DFT results

| crystal | space group | system | theory | remark | result | experimental value |
|---|---|---|---|---|---|---|
| (11-20) C2Si surface | P3m1 | 5.9 Å thin film | PET-MAD-S 1.6 (machine-learned potential) | - | surface energy 1.55 J/m2 | - |
| Tl4GeSnF12 | P-3m1 | - | LDA | - | lattice constant a 5.796 Å; lattice constant c 9.270 Å | - |
| In2Ga2As3Sb | P1 | neutral Sb-on-As antisite (site 2 of 3), 32-atom cell | PBE | - | calculated gap between filled and empty levels 0.023 eV | - |
| BaSrZrO4 | Cmcm | - | SevenNet-0 (machine-learned potential) | - | highest zone-centre vibration of the computed cell 788.4 cm⁻¹ | - |
| Hf2Se3S | Cm | two-dimensional (2D) nanosheet, 3L | PBE0@PBE | - | calculated band gap 1.87 eV | bulk Hf2Se3S (alloy, P-3m1): band gap = 1.35 eV (300 K, optical absorption edge) |
| Cd5Se4Te | I-4m2 | - | MACE-MPA-0 (machine-learned potential) | without LO-TO splitting | top optical phonon 186 cm-1 | - |
| Si7Ge | Cm | neutral point defect Si_{Ge}, 32-atom host supercell | PBE0@PBE | - | calculated widest gap near the Fermi level 1.589 eV; calculated gap between filled and empty levels 1.589 eV | - |
| (101) L10 NiFe surface | - | 12.3 Å thin film | PBEsol | - | density of states within about 0.2 eV of the Fermi level 0.824 states/eV per atom; spin polarisation near the Fermi level -58.12 %; largest spin moment on one atom 2.879 μB | - |
| (110) NaSi2N3 surface | Cmc2_1 | 4.8 Å thin film | PET-MAD-S 1.6 (machine-learned potential) | - | surface energy 1.45 J/m2 | - |
| Ba2SnTiO6 | Fm-3m | In substituting for Sn, 1 in 4 | PET-OMat-S (machine-learned potential) | - | substitution energy 1.50 eV | - |
| (11-20) CoNiCu surface | P3m1 | 3.8 Å thin film | PBE | - | density of states within about 0.2 eV of the Fermi level 1.285 states/eV per atom; spin polarisation near the Fermi level -71.62 %; largest spin moment on one atom 1.924 μB | - |
| Al2BP3 | Pm | - | PBE | - | volume 17.6 Å³/atom | - |
| FePtNi2 | Cmmm | - | PET-OMat-S (machine-learned potential) | - | bulk modulus 185 GPa | - |
| (11-20) MoN surface | P6_3/mmc | 7.2 Å thin film | PET-OMat-S (machine-learned potential) | - | surface energy 2.08 J/m2 | - |
| bcc Na | - | - | WC | - | density of states within about 0.4 eV of the Fermi level 0.466 states/eV per atom | - |
| C | Fd-3m | point defect B_{C}, substitution level 1/54 | LDA | doubtful | substitution energy 1.20 eV | - |
| Zn2InAl3O8 | Cm | neutral point defect V_{Al} (site 2 of 3), 28-atom host supercell | r2SCANh | - | calculated widest gap near the Fermi level 2.707 eV; calculated gap between filled and empty levels 0.329 eV; net spin moment of the cell 3 μB; largest spin moment on one atom 0.581 μB | - |
| defect chalcopyrite CdIn2Se4 | I-4 | - | PBE | - | energy of formation -0.58 eV/atom | - |
| CuSe2 | Pnnm | (010) surface, 12.5 Å film | r2SCAN | doubtful: it includes the strain energy of another functional's geometry | surface energy 0.28 J/m2 | - |
| CdZn2S3 | I-4m2 | (100) surface, 3.9 Å film | PBE | - | ionization energy 5.96 eV | - |
| Na3LiAl4O8 | C2 | - | r2SCAN | - | lattice constant a 7.570 Å; lattice constant b 7.357 Å; lattice constant c 6.899 Å | - |
| (0001) omega-phase Hf surface | - | 10.1 Å thin film | PBE | doubtful: it includes the strain energy of another functional's geometry | surface energy 1.67 J/m2 | - |
| Sr4HfTiNb2O12 | I4/mmm | - | MACE-MPA-0 (machine-learned potential) | - | volume 13.4 Å³/atom | - |
| GaZnInO4 | R3m | P substituting for O (next to 1 Ga and 3 In), 1 in 16 | LDA | doubtful | net spin moment of the cell 0.345 μB; largest spin moment on one atom 0.173 μB | - |